A15 Nb<sub>3</sub>Sb, at 3 GPa; LDA; volume 18 Å³/atom [experiment: Nb3Sb (Pm-3n) at ambient pressure: volume = 18.24 Å³/atom (diffraction)]
infinite-layer CaCuO<sub>2</sub>, -1% biaxial strain in the (100) plane; PBE; volume 12 Å³/atom
body-centered cubic V, -1% biaxial strain in the (001) plane; PET-MAD-S 1.6 (machine-learned potential); volume 13 Å³/atom [experiment: unstrained V (Im-3m): volume = 13.82 Å³/atom (diffraction)]
w-BN (P63mc), +0.8% biaxial strain in the (11-20) plane; GFN1-xTB (tight binding); volume 6 Å³/atom [experiment: unstrained BN (F-43m): volume = 5.91 Å³/atom (diffraction)]
InScAl<sub>2</sub>N<sub>4</sub> (R-3m, rhombohedral); PET-MAD-S 1.6 (machine-learned potential); volume 10 Å³/atom
B1 HfC; r²SCAN; volume 13 Å³/atom
magnesite (MgCO<sub>3</sub>); r²SCAN; volume 9 Å³/atom [experiment: volume = 9.31 Å³/atom (297 K, diffraction)]
HfSiC<sub>2</sub> (P-4m2, tetragonal), -0.75% biaxial strain in the (001) plane; r²SCAN; volume 13 Å³/atom
hcp Hf (P63/mmc); optB86b-vdW; volume 22 Å³/atom [experiment: volume = 22.35 Å³/atom (diffraction)]
gamma-TiAl (P4/mmm, tetragonal), -1.5% biaxial strain in the (001) plane; EAM (force field); volume 16 Å³/atom
TiMoSi (I4<sub>1</sub>md, tetragonal); PET-OMat-S (machine-learned potential); volume 16 Å³/atom
YAl<sub>2</sub> (Fd-3m, cubic); PET-OMat-S (machine-learned potential); volume 20 Å³/atom